First-principles data

* cobalt phosphide (CoP3) (Im-3): DFT (r2SCAN) V/N 14.2 Å³/atom [observed: volume = 14.33 Å³/atom (diffraction)]
* rubidium copper titanium sulfide (Rb2Cu2TiS4) (P42/mcm): DFT (r2SCAN) V/N 23.1 Å³/atom [observed: volume = 22.95 Å³/atom (153 K, diffraction)]
* barium lanthanum indium selenide (BaLa2In2Se7) (Pbam): hybrid DFT (HSE06) V/N 27.8 Å³/atom
* Heusler Pd2HfAl (Fm-3m): r²SCAN0 V/N 16.1 Å³/atom
* delafossite CrPdO2: LAK V/N 11.8 Å³/atom
* potassium vanadium oxide (KV4O10) (Cmcm): r²SCAN+D4 V/N 13.1 Å³/atom [observed: volume = 13.26 Å³/atom (diffraction)]
* VNa3B6O13 (P212121): revPBE (remark: it relaxed far from the starting structure) V/N 11.8 Å³/atom [observed: volume = 10.77 Å³/atom (273 K, diffraction)]
* layered perovskite RuSr2O4 (I4/mmm): LAK V/N 14.2 Å³/atom [observed: volume = 13.60 Å³/atom (diffraction)]
* thallium tantalum sulfide (TlTaS3) (Pnma): HSEsol V/N 22.7 Å³/atom [observed: volume = 22.97 Å³/atom (diffraction)]
* Tb2Ba3P4S16 (Pbcn): r²SCAN+D3 V/N 24.7 Å³/atom [observed: volume = 24.74 Å³/atom (293 K, diffraction)]
* beta-CdTeO3: revPBE+D3 V/N 15.0 Å³/atom [observed: volume = 14.95 Å³/atom (293 K, diffraction)]
* niobium fluoride (NbF5) (C2/m): optB86b-vdW V/N 14.2 Å³/atom [observed: volume = 14.72 Å³/atom (diffraction)]
* RbCaF3 (Pm-3m), on the r2SCAN structure: AFQMC (remark: in a supercell of 5 atoms, carried to the infinite crystal by the RPA) V/N 17.7 Å³/atom [observed: volume = 17.56 Å³/atom (diffraction)]
* PbCuAsS3 (Pmn21): DFT (r2SCAN) V/N 23.1 Å³/atom [observed: volume = 22.49 Å³/atom (diffraction)]
* Cs3Cu2I5 (Pnma): optB86b-vdW V/N 41.3 Å³/atom [observed: volume = 42.61 Å³/atom (diffraction)]
* antifluorite Rb2O: r²SCAN+D3 V/N 25.1 Å³/atom [observed: volume = 25.52 Å³/atom (diffraction)]